DFT results

| Crystal | Symmetry | Theory | Remark | Result | experimental value |
|---|---|---|---|---|---|
| Cs1 Li2 Na1 Se2 | P4mm | DFT (PBEsol) | - | Θ$_{D}$ (elastic) 183.1 K | - |
| Hf3MnO | Pm-3m | AM05 | - | bulk modulus B$_{0}$ 156 GPa | - |
| Al1 O6 Pb2 Ta1 | Fm$\bar{3}$m | SevenNet-0 (machine-learned potential) | without LO-TO splitting | highest phonon wavenumber at q = 0 (without LO–TO splitting) 811 cm-1 | - |
| F3 O4 P1 Pb3 | P1 | DFT (PBEsol) | - | Θ$_{D}$ (elastic) 160.4 K | - |
| IrGe | P63/mmc | rev-vdW-DF2 | - | average volume per atom 16.7 Å³ per atom | IrGe (Pnma): volume = 15.37 Å³/atom (diffraction) |
| Hf3 Si1 | Pm$\bar{3}$m | DFT-LDA | doubtful | D(E) averaged from about 0.2 eV below to about 0.2 eV above E$_{F}$ 0.854 states/eV per atom | - |
| O6 Sr1 Ta2 | P$\bar{3}$1m | evGW0@PBEsol | - | calculated band gap 6.64 eV | O6 Sr1 Ta2 (Pnma): band gap = 4.4 eV (powder, diffuse-reflection absorption spectroscopy) |
| Ca2 O1 Te1 | P4/nmm | PBEsol on HSE06 bands+SOC | - | electron mobility averaged over all directions at 300 K 79.74 cm²/(V s); in-plane (basal) electron mobility at 300 K 102.7 cm²/(V s); c-axis electron mobility at 300 K 33.77 cm²/(V s) | - |